Ga3AlAsSb3 (Pmm2, No. 25), under biaxial strain of -1.2% in the (100) plane by hybrid DFT (HSE06) => calculated energy gap 1.01 eV
aluminum nitride, under biaxial strain of -2.25% in the (11-20) plane by TASK => calculated energy gap 6.00 eV; vs measured: unstrained AlN (P63mc): band gap 6.28 eV
LAO (Imma, No. 74) by DFT (PBEsol) => calculated energy gap 3.73 eV; vs measured: LaAlO3 (perovskite): band gap 5.6 eV (d-state bandgap)
scandium aluminate (R-3, No. 148) by DFT (PBEsol) => calculated energy gap 4.46 eV
Zn6S2TeSe3 (P1, No. 1), [001] axis strained uniaxially by +1.5% by DD-RSH-CAM => calculated energy gap 2.90 eV
intermetallic SrCaNiGa (R3m, No. 160) by hybrid DFT (HSE06) => calculated energy gap 0.00 eV
magnesium titanium nitride MgTiN2 (I41/amd, No. 141) by LDA (VWN) => calculated energy gap 0.00 eV
calcium scandium zirconium oxide CaSc2ZrO6 (R3, No. 146), at 2.5 gigapascals by AM05 => calculated energy gap 4.38 eV
orthorhombic Ag3Sn, [010] axis strained uniaxially by +0.75% by HISS => calculated energy gap 0.00 eV; vs measured: unstrained Ag3Sn (Pmmn): band gap 0 eV (a metal, no gap)
calcium tin telluride Ca2SnTe3 (Immm, No. 71), [010] axis strained uniaxially by +1% by HISS+SOC => calculated energy gap 1.56 eV
Zn3Mg3Se5Te (P3m1, No. 156) by TASK => calculated energy gap 2.07 eV
RbIrS2 (R-3m), on the lattice of KIrS2 by WC => calculated energy gap 1.14 eV
SbAsSSe2 (C2/m) by SCAN0 => calculated energy gap 0.89 eV
Mg2Sb2Se3SI2 (Cm) by vdW-DF => calculated energy gap 1.26 eV
copper bismuth tungsten oxide CuBiW2O8 (P1, No. 1) by hybrid DFT (HSE06) => calculated energy gap 2.55 eV; vs measured: band gap 1.97 eV (powder, band-edge photoluminescence)
NiCuSb2 (P-3m1), -2% biaxial strain in the (11-20) plane by HSEsol => calculated energy gap 0.00 eV
rubidium magnesium arsenide RbMg4As3 (P4/mmm, No. 123) by HSE03 => calculated energy gap 1.55 eV
Rb3ClBr2 (P-3m1, No. 164), constrained to the Cs3ClBr2 lattice by DD-r2SCANH => calculated energy gap 7.32 eV
cobalt aluminum silicide Co2Al2Si (P-3m1, No. 164), [0001] axis strained uniaxially by +2% by DFT (PBEsol) => calculated energy gap 0.00 eV
Sr3CaSiGeO8 (C2, No. 5) by BLYP+D3(BJ) => calculated energy gap 3.71 eV
MgYZn2Pb (I-4m2) by DFT (PBEsol) => calculated energy gap 0.00 eV
PbSnSTe (P21/m) by evGW@r2SCAN => calculated energy gap 0.81 eV
GaAl2P2Sb (I-4m2) by DD-RSH-CAM => calculated energy gap 1.60 eV
intermetallic Re3Ga (Fm-3m, No. 225) by HISS => calculated energy gap 0.00 eV